[PBE+D3(BJ)] ordered Zn0.5Hg0.5I2 [P-4m2, No. 115], uniaxial ε_[100] = -2.4%, ε_⊥ = 0: theoretical smallest direct gap = 1.496 eV
[HSE06@PBE] calcio-olivine (Ca2SiO4): theoretical smallest direct gap = 6.178 eV
[DFT (PBEsol)] Ge1 Hf3 O8 [C2, No. 5], +1.12% shear deformation between [001] and [010]: theoretical smallest direct gap = 4.620 eV
[HSE06 hybrid DFT] Cu1 Ga1 O4 Si1 [Cc, No. 9], -1% biaxial strain parallel to (001): theoretical smallest direct gap = 2.222 eV
[r2SCAN+SOC] Sc2GaAlN4 [P4/mmm]: theoretical smallest direct gap = 1.218 eV
[HSE06@PBE] cubic RbGeI3, constrained to the CsGeI3 lattice: theoretical smallest direct gap = 0.914 eV
[WC] ordered Sn0.25Si0.75O2 [C2/m, No. 12], +0.5% biaxial strain parallel to (100): theoretical smallest direct gap = 2.809 eV
[PBE0] Cu1 La1 O1 Se1 [P4/nmm, No. 129]: theoretical smallest direct gap = 3.217 eV; vs expt.: band gap 2.8 eV (powder, diffuse reflectance absorption edge)
[DFT (PBEsol)] Sc3Ga3WO12 [R3], on the lattice of In3Ga3WO12: theoretical smallest direct gap = 3.395 eV
[HSE06@PBE] NaH4N3C3O4 [P-1, No. 2], +2% [001] uniaxial strain: theoretical smallest direct gap = 6.241 eV; vs expt.: unstrained NaH4N3C3O4 (P-1): optical gap 5.06 eV (powder, UV/Vis absorption edge)
[r2SCAN meta-GGA] Cs1 Li2 Sb1 [Fm-3m, No. 225]: theoretical smallest direct gap = 1.586 eV
[B3PW91] CsCl-type TlBr [Pm-3m, No. 221]: theoretical smallest direct gap = 3.072 eV; vs expt.: smallest direct gap 3.05 eV (optical)
[GW (G0W0@PBE)] ordered Hf0.75Ti0.25O2 [Pmm2, No. 25]: theoretical smallest direct gap = 4.674 eV
[HSE06@PBE] Bi1 O4 Sb1 [Cmmm, No. 65], at p = 4 GPa: theoretical smallest direct gap = 3.151 eV
[DFT-LDA] F12 Ge1 K2 W1 [Cmmm, No. 65], constrained to the K2SnWF12 lattice: theoretical smallest direct gap = 1.921 eV
[DFT (PBEsol)] ordered Sn0.5Si0.5O2 [P63mc, No. 186]: theoretical smallest direct gap = 2.754 eV
[DFT (PBEsol)] ordered SrHf0.5Zr0.5O3 [C2/m, No. 12]: theoretical smallest direct gap = 3.834 eV
[PBE0@PBE] ordered Sb2Se0.5Te2.5, two-dimensional (2D) nanosheet, ε_biax = +0.5% in plane: theoretical smallest direct gap = 1.776 eV
[HSE06@PBE] ordered MoS1.75Se0.25 [P3m1, No. 156]: theoretical smallest direct gap = 1.886 eV
[DFT-LDA] diamond cubic Si: theoretical smallest direct gap = 2.617 eV; vs expt.: smallest direct gap 3.35 eV (diamond, 0 K, at zone centre)
[DFT (PBEsol)] ordered CdS0.1Se0.9 [Cm, No. 8]: theoretical smallest direct gap = 0.501 eV
[PW91] alpha-quartz-type CO2: theoretical smallest direct gap = 6.120 eV
[HSE06@PBE] Cs2NaBiF6 [P4/mmm]: theoretical smallest direct gap = 4.442 eV
[DFT-LDA] PbHfO3 [Imma]: theoretical smallest direct gap = 2.227 eV; vs expt.: PbHfO3 (perovskite, Pbam): band gap 3.4 eV (optical measurement)